DFT results

RPBE+D3 run on In2Ga6Se5S3 (P3m1), at 1 GPa finished: theoretical smallest direct gap = 0.889 eV
HSE06@PBE run on beta-BiI, initial space group C2/m, form 1 finished: theoretical smallest direct gap = 1.005 eV; vs lab value: band gap = 0.14 eV (ARPES on cleaved)
LDA run on CdSiS₂ (P-6m2) (remark: doubtful: the gap is so narrow that the bands may be crossed or inverted) finished: theoretical smallest direct gap = 0.257 eV
WC run on Cs4BiTaCl12 (R-3m), +0.5% biaxial strain in the (0001) plane finished: theoretical smallest direct gap = 1.106 eV
r2SCAN+D3(BJ) run on SnPt₂S₃Se₃ (P3m1) finished: theoretical smallest direct gap = 1.084 eV
GFN1-xTB (tight binding) run on 3C-SiC (F-43m), -1% biaxial strain in the (001) plane finished: theoretical smallest direct gap = 3.839 eV; vs lab value: unstrained SiC (cubic, F-43m): smallest direct gap = 6.0 eV (300 K)
HSE03 run on GaB3N2P2 (P-6m2) finished: theoretical smallest direct gap = 0.986 eV
GGA-PBE run on K4NaCl5 (I4/m), at 2 GPa finished: theoretical smallest direct gap = 5.296 eV
GW (G0W0 from PBE) run on CaCdZn₂O₄ (Amm2) finished: theoretical smallest direct gap = 1.770 eV
GGA-PBE run on ordered CaHf₀.₅Zr₀.₅O₃ (P4/mmm), at the lattice parameters of Sr₂HfZrO₆ finished: theoretical smallest direct gap = 3.769 eV
HSE run on InN (F-43m) finished: theoretical smallest direct gap = 0.518 eV; vs lab value: band gap = 0.61 eV (zincblende, direct)
optB88-vdW run on Sn2GeTe3 (P-3m1), +0.8% uniaxial strain along [1-100] finished: theoretical smallest direct gap = 0.214 eV